crystal  symmetry  theory  remark  volume [Å³ per atom]  experimental value
europium phosphate  P2₁/c  r2SCAN+D3  -  11.8  volume = 11.57 Å³/atom (diffraction)
Ba₃V₄O₁₃  C2/c  revPBE  it relaxed far from the starting structure  18.5  volume = 16.68 Å³/atom (diffraction)
CsCl-type TmAu  Pm-3m  MACE-MPA-0 (a learned potential that was trained on PBE), at its own relaxed structure and not DFT's  -  22.5  volume = 21.73 Å³/atom (diffraction)
Pb₄(BO₃)₂(SO₄)  P2₁/c  HSEsol  -  14.4  volume = 14.55 Å³/atom (294 K, diffraction)
Cs₂ZnSn₃Se₈  P2₁2₁2₁  LAK  -  35.2  volume = 32.44 Å³/atom (293 K, diffraction)
LaRh  Cmcm  vdW-DF3-opt2  -  23.2  -
rock-salt sodium fluoride  -  MS2  -  12.2  volume = 12.44 Å³/atom (303 K, diffraction)
SbSeI  Pnma  revPBE  it relaxed far from the starting structure  54.9  volume = 31.15 Å³/atom (diffraction)
xenotime-type lutetium phosphate  -  GGA-PBE  -  11.8  volume = 11.44 Å³/atom (298 K, diffraction)
α-copper indium diselenide  -  rev-vdW-DF2  -  25.0  volume = 24.26 Å³/atom (diffraction)
CeAl2  Fd-3m  HSEsol  -  21.5  volume = 21.74 Å³/atom (diffraction)
A15 Zr₃Au  Pm3̄n  r2SCAN0  -  20.8  volume = 20.64 Å³/atom (diffraction)
Mn5Si3-type Zr5Si3  P63/mcm  PBE+D3  -  18.7  volume = 18.71 Å³/atom (diffraction)
palladosilicide (palladium silicide)  -  GGA-PBE  -  14.4  volume = 13.94 Å³/atom (diffraction)
A15 Ti₃Ir  -  HSE06 hybrid DFT  -  15.6  volume = 15.71 Å³/atom (diffraction)
Heusler Pd2ZrAl  Fm-3m  PET-OMat (a learned potential that was trained on PBE), at its own relaxed structure and not DFT's  -  16.8  -